First-principles data

Formula  Space group  System  Theory  Remark  Result  lab value
TaNbCo4  P-3m1  +2% biaxial strain in the (0001) plane, other dimensions held  DFT-PBE  -  average nearest-neighbor distance ⟨d$_{NN}$⟩ 2.523 Å; shortest Co–neighbor distance in the first coordination shell 2.391 Å; first-shell Co bond distance (max.) 2.470 Å  -
Au3Ag3Sn2  Pm  -  PBE+D3  doubtful  density of states within about 0.2 eV of the Fermi energy 0.310 states/eV per atom  -
ordered Ag$_{2}$Sb$_{0.5}$As$_{0.5}$  #99  -1.5% [100] uniaxial strain  PET-OMat-S (machine-learned potential)  -  mean atomic volume 20 Å3/atom  -
VFeNiGe  #216  -  DFT-PBE  doubtful  D$_{calc}$ 8.126 g/cc; average nearest-neighbor distance ⟨d$_{NN}$⟩ 2.509 Å; lattice parameter a 5.795 Å; Ni-site bond length averaged over the 8 nearest neighbours 2.509 Å  -
Hf$_{2}$NbN$_{2}$  #160  -  DFT-PBE  -  lattice parameter a 3.181 Å; lattice constant c 22.96 Å; D$_{calc}$ 11.83 g/cc; average nearest-neighbor distance ⟨d$_{NN}$⟩ 2.240 Å  -
NiHfF$_{6}$  #225  -  PBE+U  -  net magnetic moment μ 0.2 μ_B/atom  -
pyrite-type GeO$_{2}$  -  -  DFT (LDA)  -  Voigt–Reuss–Hill shear modulus 162.0 GPa; Young's modulus (Voigt–Reuss–Hill average) 404.0 GPa; elastic stiffness coefficient c$_{11}$ 472.0 GPa; elastic stiffness coefficient c$_{12}$ 163.4 GPa; elastic stiffness coefficient c$_{44}$ 167.3 GPa  GeO2 (amorphous, glass): Young's modulus = 43.3 GPa; GeO2 (amorphous, vitreous): shear modulus = 18.9 GPa (77 K)
Cs$_{2}$Pb$_{2}$Cl$_{3}$Br$_{3}$  #47  -  PET-MAD-S 1.6 (machine-learned potential)  -  ΔH$_{f}$ -1.7 eV atom⁻¹  -
ordered InP$_{0.5}$Sb$_{0.5}$  #156  -  PBE+D3(BJ)  without LO-TO splitting  top zone-centre optical mode 295 cm^-1  -
HfTi3AlN3  P-3m1  -  PET-OMat-S (machine-learned potential)  -  mean atomic volume 12 Å3/atom  -
Co3Se4  C2/m  -  DFT-PBEsol  -  mean distance between the Co site and its first-shell neighbors 2.433 Å  -
Co2In2O5  P63/mmc  -  PBE+U  -  ΔH$_{f}$ -1.6 eV atom⁻¹  -
SiZrO$_{4}$  #115  -  SevenNet-0 (machine-learned potential)  -  mean atomic volume 10 Å3/atom  SiZrO4 (I41/amd): volume = 10.86 Å³/atom (diffraction)
BaSrHf2O6  I-42m  -  DFT-PBEsol  -  mean atomic volume 14 Å3/atom  -
Li$_{2}$TaNbO$_{6}$  #38  (100) biaxial strain, ε = -1.5%  DFT-PBEsol  -  strain energy 2.742 meV/atom; mean biaxial stress (tension positive) -1.808 GPa  -
MgZn3S4  P3m1  +2% biaxial strain in the (0001) plane  HSEsol  -  theoretical E$_{gap}$ 3.4 eV  Zn0.75Mg0.25S (alloy, P63mc): band gap = 3.95 eV (film, 300 K, optical transmission)
NbW$_{3}$S$_{8}$  -  atomically thin sheet, uniaxial ε = -2.4% along the shortest lattice translation  DFT-PBE  -  density of states within about 0.2 eV of the Fermi energy 0.354 states/eV per atom  -
bcc Fe  -  +1.2% [001] uniaxial strain  PET-OMat-S (machine-learned potential)  -  mean atomic volume 11 Å3/atom  unstrained Fe (Im-3m): volume = 11.77 Å³/atom (300 K, diffraction)
B2 AuZn  -  -  DFT-PBEsol  -  incompressibility 147 GPa  bulk modulus = 138.4 GPa (single crystal, from measured elastic constants)
anatase TiO$_{2}$  #141  (110) biaxial strain, ε = -1%  DFT-PBEsol  doubtful  directional harmonic mean hole mass ⟨1/m$_{h}$*⟩⁻¹ 1.384 m_e  unstrained TiO2 (anatase, I41/amd): hole mass = 0.8 m_e (298 K)
cubic perovskite CaTiO$_{3}$  -  at a pressure of 8 GPa  DFT-PBE  -  theoretical E$_{gap}$ 2.0 eV  CaTiO3 (Pnma) at ambient pressure: band gap = 3.51 eV (powder, 295 K, UV-vis)
VCuO4  Imma  +1% uniaxial strain along [001]  DFT (LDA)  doubtful: the gap is so narrow that the bands may be crossed or inverted  theoretical E$_{g}$^dir 0.381 eV  -
BiNbO$_{4}$  #115  -  DFT-PBE  -  lattice parameter a 3.609 Å; lattice constant c 5.912 Å; D$_{calc}$ 7.891 g/cc; average nearest-neighbor distance ⟨d$_{NN}$⟩ 2.130 Å  BiNbO4 (phase not stated): density = 7.297 g/cm³ (from XRD lattice parameters)
wurtzite AlN  #186  -  DFT-r2SCAN  -  mean atomic volume 10 Å3/atom  volume = 10.43 Å³/atom (diffraction)
K$_{3}$Cl$_{2}$Br  #187  -  revPBE+D3(BJ)  -  mean atomic volume 33 Å3/atom  -
W$_{3}$Re  #71  -  DFT-r2SCAN  -  lattice parameter a 3.151 Å; lattice constant b 4.461 Å; lattice constant c 8.921 Å; D$_{calc}$ 19.54 g/cc; average nearest-neighbor distance ⟨d$_{NN}$⟩ 2.718 Å; shortest W–neighbor distance in the first coordination shell 2.714 Å  -
ordered Ga$_{0.5}$Al$_{0.5}$P  #156  -  PET-MAD-S 1.6 (machine-learned potential)  -  mean atomic volume 20 Å3/atom  -
Sc3InAlN5  Imm2  +0.75% biaxial strain in the (001) plane  DFT-PBE  -  lattice parameter a 3.191 Å; lattice constant b 4.556 Å; lattice constant c 15.70 Å; D$_{calc}$ 5.045 g/cc; average nearest-neighbor distance ⟨d$_{NN}$⟩ 2.187 Å; shortest In–neighbor distance in the first coordination shell 2.271 Å  -
ordered SnS$_{0.4}$Se$_{0.6}$  #166  -3% [100] uniaxial strain  CHGNet 0.3.0 (machine-learned potential)  -  strain energy 0.299 meV/atom; stress along the uniaxial loading direction (positive for tension) -0.093 GPa  -
PtIr$_{3}$Ge$_{2}$Si$_{2}$  #38  -  DFT-PBE  -  D$_{calc}$ 13.67 g/cc; average nearest-neighbor distance ⟨d$_{NN}$⟩ 2.507 Å; lattice parameter a 3.783 Å; lattice constant b 6.022 Å; lattice constant c 10.38 Å; mean distance between the Ir site and its first-shell neighbors 2.700 Å  -
InBi  R-3m  -  DFT (LDA)  -  mean atomic volume 28 Å3/atom  InBi (P4/nmm): volume = 29.88 Å³/atom (diffraction)
W$_{3}$MoSe$_{6}$Te$_{2}$  #6  -  PBE+D3(BJ)  -  lattice parameter a 5.765 Å; lattice constant b 3.334 Å; lattice constant c 13.12 Å; D$_{calc}$ 9.068 g/cc; average nearest-neighbor distance ⟨d$_{NN}$⟩ 2.565 Å; β angle of the conventional unit cell 90.02 °  -